Ni [Fm-3m]; GGA-PBEsol; volume 10 Å³/atom; vs experiment: volume 10.94 Å³/atom (293 K, diffraction)
ordered Cd0.25Zn0.75S [P3m1], +2% biaxial strain in the (0001) plane; Stillinger-Weber (force field); volume 21 Å³/atom
intermetallic Ni3In2Bi2 [C2/m], +1.5% biaxial strain in the (100) plane; r²SCAN; volume 20 Å³/atom
NbN [Fm-3m]; CHGNet 0.3.0 (machine-learned potential); volume 11 Å³/atom; vs experiment: volume 10.52 Å³/atom (diffraction)
HfSc2SiO7 [Cm]; SevenNet-l3i5 (machine-learned potential); volume 13 Å³/atom
ordered NiP0.5As0.5 [C2/m], +2.4% biaxial strain in the (100) plane; GGA-PBEsol; volume 13 Å³/atom
zinc tin oxide (ZnSnO2) [P4mm]; DFT-LDA; volume 16 Å³/atom
Cd5SSe2Te2 [Imm2]; revPBE; volume 25 Å³/atom
gamma AlTi, at 3 GPa; CHGNet 0.3.0 (machine-learned potential); volume 16 Å³/atom
intermetallic Nb2IrCo5 [Amm2]; MACE-MPA-0 (machine-learned potential); volume 13 Å³/atom
ordered Ga0.5AlIn0.5O3 [Cm], +1% biaxial strain in the (001) plane; GGA-PBE; volume 11 Å³/atom
SnGe2Si3N8 [Pm], -1.2% biaxial strain in the (001) plane; MACE-MPA-0 (machine-learned potential); volume 12 Å³/atom